Compound & Symmetry & expt. & Functional & Remark & E_form [eV atom⁻¹] \\
\hline
L12 NiPt3 & Pm-3m & - & DFT-r2SCAN & doubtful & -0.09 \\
Ge4Si3Sn3 & Cm, no. 8 & - & BLYP & doubtful: it includes the strain energy of another functional's geometry & 0.14 \\
Ag3Cu3Sn2 intermetallic & Pm, no. 6 & - & DFT-PBE & doubtful: it includes the strain energy of another functional's geometry & 0.06 \\
ReSSe & P-6m2, no. 187 & - & DFT (LDA) & doubtful: it includes the strain energy of another functional's geometry & -0.29 \\
MgTiSe3 & P4mm & - & rev-vdW-DF2 & - & -0.82 \\
KFeTe2 & C2/c & - & DFT-PBE & - & -0.47 \\
PdPtZn2 intermetallic & P4/mmm, no. 123 & - & rVV10 & doubtful: it includes the strain energy of another functional's geometry & -0.51 \\
In4NSb3 & Cm, no. 8 & - & DFT-PBEsol & - & 0.10 \\
copper chromium oxide (Cu8CrO6) & P63cm, no. 185 & - & PBE+U & - & -0.69 \\
barium titanium niobium oxide (Ba2TiNbO6) & Fm-3m, no. 225 & - & DFT-PBEsol & - & -3.12 \\
RhNiCu intermetallic & Fmm2, no. 42 & - & DFT (LDA) & doubtful: it includes the strain energy of another functional's geometry & 0.25 \\
yttrium barium niobium oxide (YBa2NbO6) & P4/mmm, no. 123 & - & DFT-r2SCAN & - & -3.27 \\
GeMg2O6Zr & R3, no. 146 & - & SevenNet-0 (machine-learned potential) & - & -2.59 \\
Mg2Sr Laves phase & - & formation enthalpy -21.4 kJ/mol & PET-OMat-S (machine-learned potential) & - & -0.10 \\
TiNbN2 & P-6m2 & - & PET-OMAD-S (machine-learned potential) & - & -1.63 \\
CGeMoSn & Pmm2, no. 25 & - & DFT-r2SCAN & doubtful: it includes the strain energy of another functional's geometry & 0.65 \\